Task: estimate the SevenNet-l3i5 (machine-learned potential) result for ordered InP0.5Sb0.5 (space group R3m).
Answer: compression modulus 43 GPa

Task: estimate the GGA-PBE result for ZB indium arsenide.
Answer: compression modulus 49 GPa
As measured, it has a bulk modulus of 60 GPa (zincblende).

Task: estimate the GGA-PBE result for Mg2Zn3O5 (space group R3m).
Answer: compression modulus 123 GPa

Q: What does GGA-PBEsol give for cubic scandium nitride?
A: The compression modulus is 214 GPa.
Experiment gives it a bulk modulus of 221 GPa (powder, synchrotron XRD in a diamond anvil cell to 53.9 GPa).